Au3 Ti4 (I4/mmm) / r²SCAN / theoretical band gap E$_g$ 0.00 eV
zinc indium selenide (ZnIn$_2$Se$_4$) (P$\bar{4}$2m) / r²SCAN / theoretical band gap E$_g$ 1.38 eV; vs lab value: ZnIn2Se4 (phase not stated): band gap = 1.82 eV (one of three discrepant reported values)
Hg1 Na4 P2 (R$\bar{3}$m), +0.75% uniaxial strain parallel to [0001] / HSE06@PBE / theoretical band gap E$_g$ 1.59 eV
VMoP2 (P-6m2) / v2-sregTM / theoretical band gap E$_g$ 0.00 eV
TiMo2Ni (R-3m) / HSE06 / theoretical band gap E$_g$ 0.00 eV
ordered Ga$_{0.125}$Al$_{0.875}$As (Pmm2) / TASK / theoretical band gap E$_g$ 2.43 eV
silver orthoarsenate (Ag$_3$AsO$_4$) (R3c), +0.5% uniaxial strain parallel to [11$\bar{2}$0] / HSE06 / theoretical band gap E$_g$ 1.29 eV; vs lab value: unstrained Ag3AsO4 (P-43n): band gap = 1.55 eV (powder, diffuse reflectance)
hafnium dioxide (HfO$_2$) (Pmn2$_1$), [100]–[010] shear strain: +3.38% / r²SCAN / theoretical band gap E$_g$ 4.33 eV; vs lab value: unstrained HfO2 (phase not stated): band gap = 5.93 eV
Mo1 Ti5 (P$\bar{3}$m1), cell parameters taken from V$_5$Mo / r²SCAN+SOC / theoretical band gap E$_g$ 0.00 eV
Ge2 O4 Pt1 (P2$_1$/c) / mTASK / theoretical band gap E$_g$ 0.91 eV
Ba1 Si1 Te3 (C2/m) / EV93 / theoretical band gap E$_g$ 1.28 eV
Ba2 La1 Nb1 O6 (C2/m), [010]–[100] shear strain: +4.5% / GGA-PBEsol / theoretical band gap E$_g$ 3.11 eV